Calculated properties

C2GaInZr4 [R-3m, No. 166] was studied in GGA-PBEsol, where its D(E) averaged from about 0.2 eV below to about 0.2 eV above EF equals 0.335 states/eV per atom, its VRH shear modulus G equals 81.00 GPa, its E_Hill equals 201.4 GPa, its elastic tensor component C11 equals 276.8 GPa, its elastic tensor component C12 equals 65.00 GPa and its elastic tensor component C13 equals 69.70 GPa.
Au7Co [Fm-3m, No. 225] was studied in r²SCAN (remark: not the ground state), where its D(E) averaged from about 0.2 eV below to about 0.2 eV above EF equals 0.309 states/eV per atom, its spin polarisation of the electronic states near the Fermi level equals -4.93 %, its elastic tensor component C11 equals 178.9 GPa, its elastic tensor component C12 equals 140.3 GPa and its maximum local spin moment equals 2.112 μB.
C6H4S4 [P-1, No. 2] was studied in HSE06+D3(BJ) (remark: doubtful: the cell isn't fully relaxed), where its volume equals 14.1 Å^3/atom. Measurements on C6H4S4 (P-1) find a volume of 14.46 Å³/atom (100 K, diffraction).
Within GGA-PBEsol, Co2NbPt [P4/mmm, No. 123] (on the lattice of VCo2Pt) is found to have an elastic tensor component C12 of 322.8 GPa, an elastic tensor component C13 of 280.0 GPa, an elastic tensor component C33 of 534.1 GPa, an elastic tensor component C44 of 231.8 GPa, a maximum local spin moment of 0.344 μB and a Voigt-Reuss-Hill Poisson ratio ν_VRH of 0.287.
MoSSe3Ti [Pm, No. 6] was studied in TM, where its D(E) averaged from about 0.2 eV below to about 0.2 eV above EF equals 0.578 states/eV per atom.
AuZnAs [P-43m] was studied in r2SCAN+D4 (remark: doubtful: it includes the strain energy of another functional's geometry), where its ΔE vs. F-43m order equals 61.33 meV atom⁻¹.
Fe2PuSi2 [I4/mmm, No. 139] was studied in r²SCAN (remark: not the ground state; doubtful: it relaxed to a cell whose proportions differ from the given one's by over 8%), where its D(E) averaged from about 0.4 eV below to about 0.4 eV above EF equals 0.954 states/eV per atom, its spin polarisation of the electronic states near the Fermi level equals -11.40 % and its maximum local spin moment equals 4.760 μB.
1T-VS2 [P-3m1] (at 6 GPa) was studied in r²SCAN, where its D(E) averaged from about 0.2 eV below to about 0.2 eV above EF equals 0.665 states/eV per atom and its ⟨vF⟩ equals 3.502 10⁵ m/s.
Within HSE, In4Si3GeO14 [R-3m] is found to have an onset of the high-absorption region (α ≥ 10/μm) of 5.686 eV, a power reflection coefficient at 589 nm of 9.039 %, an index of refraction at 589 nm of 1.860, a 589 nm extinction coefficient of 0.000, an index of refraction at 193 nm of 2.077 and a 193 nm extinction coefficient of 0.223.
Within r2SCAN+D3(BJ), 1T-titanium(IV) selenide (-0.75% uniaxial strain along [11-20]) is found to have a lattice parameter along the a axis of 3.535 angstrom, a cell length c of 6.039 angstrom, a crystallographic density Dx of 5.253 g/cm^3, an average distance from each atom to its closest neighbor of 2.542 angstrom, a shortest Se–neighbor distance in the first coordination shell of 2.542 angstrom and a distance from Se to its farthest first-shell neighbor of 2.548 angstrom. Experiment gives unstrained TiSe2 (1T, P-3m1) a = 3.536, c = 6.021 Å (powder X-ray diffraction). Experiment gives unstrained TiSe2 (hexagonal, P-3m1) a density of 5.26 g/cm³.
Within PET-MAD-S 1.6 (machine-learned potential), high-pressure clinoenstatite (MgSiO3) [C2/c] (-1% biaxial strain in the (100) plane) is found to have a volume of 9.9 Å^3/atom. When unstrained MgSiO3 (Pbca) is measured, the volume is 10.42 Å³/atom (diffraction).
Within HSE, CoGaLuO4 [Cm, No. 8] (at 12 GPa) is found to have a CBM effective mass of 0.40 m0.
Within HSE, LaSeTeTl [P-6m2, No. 187] is found to have a bulk modulus B0 of 33 GPa.
Na2Se2Sr [P-3m1, No. 164] (-2% biaxial strain in the (11-20) plane) was studied in r²SCAN, where its hole effective mass (harmonic mean over directions) equals 0.795 m0, its energy difference ΔE with respect to the unstrained lattice equals 4.863 meV atom⁻¹ and its ⟨σ∥⟩ (tension positive) equals -1.347 GPa.
TaTiPtAl3 [P63mc] was studied in PBEsol+DMFT, where its largest local d moment surviving at long times in the paramagnet equals 0.218 μB, its maximum short-time (τ = 0) d-shell moment equals 1.633 μB and its quasiparticle mass enhancement equals 1.097.
Within PET-OMAD-S (machine-learned potential), Zr4Pt4SiGe3 [Pm] is found to have a bulk modulus B0 of 168 GPa.
S8Ta5 [C2/m, No. 12] (+2.4% biaxial strain in the (100) plane, other dimensions held) was studied in r2SCAN+D3(BJ), where its theoretical bandgap equals 0.00 eV.
Within HSEsol, ordered CoGa0.75Al0.25 [R-3m, No. 166] is found to have a theoretical bandgap of 0.00 eV.
CoGeRhTi [R3m, No. 160] (-1.6% biaxial strain in the (0001) plane) was studied in GGA-PBEsol (remark: doubtful: the gap is so narrow that the bands may be inverted), where its hole effective mass (harmonic mean over directions) equals 0.423 m0.
MgSe4Sn2Sr [Imma, No. 74] (Imma order with 46% unlike pairs) was studied in GGA-PBEsol, where its E_f equals -0.96 eV atom⁻¹.
ZnTa2O6 [C2] (-2.4% biaxial strain in the (001) plane) was studied in r²SCAN, where its distance from O to its farthest first-shell neighbor equals 2.174 angstrom and its out-of-plane strain ε⊥ for the (001) orientation equals 2.363 %.
Co2Mn2TiZr [Imm2, No. 44] was studied in r²SCAN (remark: doubtful), where its D(E) averaged from about 0.4 eV below to about 0.4 eV above EF equals 0.907 states/eV per atom, its spin polarisation of the electronic states near the Fermi level equals -9.20 % and its maximum local spin moment equals 2.330 μB.
Li3SbS3 [R-3] (+1% biaxial strain in the (0001) plane) was studied in r²SCAN, where its lattice parameter along the a axis equals 7.181 angstrom, its cell length c equals 19.98 angstrom, its crystallographic density Dx equals 2.666 g/cm^3, its average distance from each atom to its closest neighbor equals 2.475 angstrom, its shortest S–neighbor distance in the first coordination shell equals 2.470 angstrom and its distance from S to its farthest first-shell neighbor equals 2.505 angstrom.
Within MS-B86bl, SrCu [P63/mmc] is found to have a volume of 32.0 Å^3/atom.